Simulation summary

ordered Mg0.25Cd0.25Zn0.5S in I-42m, No. 121, +0.75% biaxial strain in the (001) plane by PBEsol -> volume 21.4 Å³/atom
zinc-blende magnesium telluride, -4.5% uniaxial strain along [111] by PET-MAD-S 1.6 (machine-learned potential) -> volume 33.1 Å³/atom [expt.: unstrained MgTe (P63mc): volume 33.00 Å³/atom (diffraction)]
AgSbTe in Pnma, No. 62 by PBEsol -> volume 32.0 Å³/atom
CO2 in P21/c by PBEsol -> volume 8.5 Å³/atom [expt.: CO2 (Pa-3): volume 14.82 Å³/atom (150 K, diffraction)]
Sr4PdAu3 in Pmm2, No. 25, +0.75% uniaxial strain along [001] by MACE-MPA-0 (machine-learned potential) -> volume 29.9 Å³/atom
SrMg4O5 in C2/m, No. 12 by r2SCAN -> volume 11.2 Å³/atom
Bi4As2Te3 in P-3m1 by HSE06+D3 -> volume 30.6 Å³/atom
C2H6Hg in P2_1/c, No. 14, at 1 GPa by rVV10 -> volume 9.8 Å³/atom
HgB2GeO6 in R-3 by PBEsol -> volume 10.1 Å³/atom
SnCd3SeTe3 in Amm2, No. 38 by HSE06 -> volume 33.0 Å³/atom
ordered Cd0.375Mg0.625Te in R3m, No. 160 by PET-MAD-S 1.6 (machine-learned potential) -> volume 34.3 Å³/atom
HfPd8 in I4/mmm, No. 139 by PBEsol -> volume 15.0 Å³/atom
Ag2PdSe2 in Immm, No. 71 by PBEsol -> volume 18.7 Å³/atom
C6H3Br3 in C2/c, No. 15 by PET-OMAD-S+D3(BJ) (machine-learned potential) -> volume 15.1 Å³/atom
rock-salt lead polonide by PBEsol -> volume 35.5 Å³/atom [expt.: volume 35.77 Å³/atom (diffraction)]
ScNi2Cd in Fm-3m by revTPSS -> volume 14.7 Å³/atom